Simulation summary

| compound | space group | case | experiment | functional | remark | result |
|---|---|---|---|---|---|---|
| Cu2PbS2Se | Imm2, #44 | - | - | r2SCAN+D3(BJ) | - | density of states within about 0.2 eV of the Fermi level 0.625 states/eV per atom |
| SiSSe | C2/m | -4.5% biaxial strain in the (001) plane | - | vdW-DF3-opt1 | doubtful: it relaxed to a cell whose proportions differ from the given one's by over 8% | energy relative to the unstrained cell 27.76 meV/atom; mean in-plane stress, positive in tension -4.251 GPa |
| rock-salt SrO | Fm-3m | -1.2% biaxial strain in the (110) plane | - | PBEsol+D3 | - | energy relative to the unstrained cell 3.032 meV/atom; mean in-plane stress, positive in tension -2.498 GPa |
| In3AlP2As2 | Cm, #8 | - | - | HSE06 | - | mean distance from In to its 4 nearest neighbours 2.593 Å |
| Ag3TaSSe3 | R3m, #160 | -2.25% biaxial strain in the (0001) plane, other dimensions held | - | PBEsol | without LO-TO splitting | highest zone-center phonon frequency 377 cm⁻¹ |
| alpha-nitrogen | Pa-3, #205 | at 1.5 GPa | N2 (Pa-3) at ambient pressure: highest zone-centre phonon = 2328 cm⁻¹ (Raman) | PBEsol+D3(BJ) | without LO-TO splitting | highest zone-center phonon frequency 2364 cm⁻¹ |
| Ge2SnS2Te | P3m1, #156 | - | - | HSE06 | - | calculated band gap 0.56 eV |
| AlB2N3 | P3m1, #156 | - | - | optPBE-vdW | - | volume 7.6 Å³ per atom |